Simulation summary

r²SCAN gives AlZn<sub>2</sub>AgS<sub>4</sub>(101) (I-42m) a surface energy σ of 0.6 J/m^2.

r²SCAN gives Zr<sub>4</sub>Mg<sub>3</sub>N<sub>7</sub>(201) (C2/m) a surface energy σ of 1.6 J/m^2.

r²SCAN gives Mg<sub>35</sub>NdB<sub>72</sub> (P6/mmm) (remark: 4f levels left out) a calculated E<sub>g</sub> of 0.0 eV.

HSEsol gives Cd<sub>8</sub>Cu<sub>16</sub>Si<sub>7</sub>PoTe<sub>32</sub> (P-42m) a theoretical density of 5.99 g/cm3 and a signed distance to the hull of all other phases (positive above) of 14 meV per atom.

r²SCAN predicts that GaRhMo<sub>6</sub> (Pm-3) has an average volume per atom of 15 A^3/atom.

As measured, AgInTe2 (I-42d) has a bulk modulus of 34.01 GPa (powder). r²SCAN gives silver indium telluride (I-42d) a bulk modulus B<sub>0</sub> of 42 GPa.

r²SCAN gives Hf2NbSb2 (P4/nmm) a net spin moment of 0.0 μ_B/atom.

r²SCAN predicts that Ti<sub>2</sub>CBi<sub>2</sub>(0001) (R-3m) has an electron work function of 4.1 eV.

r²SCAN predicts that Ca<sub>3</sub>HgO<sub>6</sub>(10-1) (C2) has a valence band maximum below the vacuum level of 4.8 eV.

r²SCANh gives In<sub>16</sub>HgGe<sub>7</sub>S<sub>32</sub> (C2/m) a calculated E<sub>g</sub> of 1.5 eV.

r²SCAN gives TiCs<sub>2</sub>GeO<sub>5</sub> (R3) a G of 11 GPa and an elastic modulus (E) of 29 GPa.

derived from HSE06, and from the study of self-trapping (r²SCAN+rVV10, with the carrier's self-interaction removed), with any spin-orbit correction predicts that Cs<sub>2</sub>SH<sub>2</sub>Se (Pm) has a calculated separation of the self-trapped hole level from the CBM (any SOC correction included in the gap) of 1.49 eV.

BEEF-vdW against the same mixture relaxed again predicts that ThB<sub>2</sub>O<sub>5</sub> (P3<sub>1</sub>21) (compare: mixture) has a ΔE vs. competing-phase mixture (BEEF-vdW) of -17 meV per atom.

r²SCAN predicts that Y2Zr5O13 (P1) has a theoretical density of 5.81 g/cm3, a signed distance to the hull of all other phases (positive above) of 7 meV per atom and an energy of cohesion of 7.46 eV per atom.

r²SCAN predicts that theta-copper dialuminide(211) has a surface energy σ of 1.2 J/m^2.

r²SCAN+rVV10 predicts that the (230) surface of Ag2CdGeS4 (Pc) (remark: perhaps lowered by a distortion) has a surface energy σ of 0.5 J/m^2.